Computed values

Formula	Symmetry	Case	Functional	Remark	Mean atomic volume [Å³ per atom]	lab value
ordered Ga0.75Al0.25Sb	Amm2, #38	uniaxial strain ∥ [001]: -1.2%	SOGGA	-	28.3	-
Sc2GaN3	P-3m1, #164	-	PBEsol	-	10.6	-
Ca2Ti2SnSiO10	C2, #5	(010)-plane biaxial strain: +1.5%	HSE06	-	12.7	-
BaTa2P2	I4/mmm, #139	-	PET-OMat-S (machine-learned potential)	-	22.3	-
ZnHfO3	Pnma, #62	-	MACE-MPA-0 (machine-learned potential)	-	11.6	-
V2CrFe	Fm-3m, #225	-	r²SCAN	-	11.8	-
TiMn2Ga	Fm-3m, #225	-	r2SCAN+rVV10	doubtful	14.0	-
Sr2C3	Pnnm, #58	-	PBEsol+D3(BJ)	-	19.0	-
Al7PSb6	I-4m2, #119	-	PET-OMAD-S (machine-learned potential)	-	27.7	-
VTi3C2Si2	Pmm2, #25	-	PBEsol	-	12.9	-
ordered Na0.5K0.5F	R-3m, #166	-	PBEsol	-	15.4	-
TiNi2Si2	I4/mmm, #139	-	OFR2	-	12.7	-
BaSrLa2Au4Sn4	C2/m, #12	-	SevenNet-l3i5 (machine-learned potential)	-	28.9	-
Zr4CO3	Pm-3m, #221	-	TM	-	12.2	-
Ta3TiC2	P-3m1, #164	-	MACE-MPA-0 (machine-learned potential)	-	13.7	-
Co7Al	Fm-3m	-	PET-OMat-S (machine-learned potential)	-	11.1	-
δ′-NbN	P63/mmc	-	LDA	-	10.5	volume = 10.55 Å³/atom (diffraction)
InGa3P3Sb	R3m, #160	-	r²SCAN	-	23.7	-
ordered In0.5Ga0.5Bi	I-42d, #122	-	PET-MAD-S 1.6 (machine-learned potential)	-	35.1	-
SrCO3	C2/m, #12	-	r2SCAN+D3(BJ)	-	13.4	SrCO3 (Pnma): volume = 12.84 Å³/atom (diffraction)
Hf4W	I4/m, #87	-	r²SCAN	-	20.9	-
AgAl3	Pmmn	-	LDA	-	15.8	-
BaCaTe2	P63/mmc	-	PBEsol	-	36.1	-
BaSrLaCa3	I4/mmm, #139	-	r²SCAN	-	47.5	-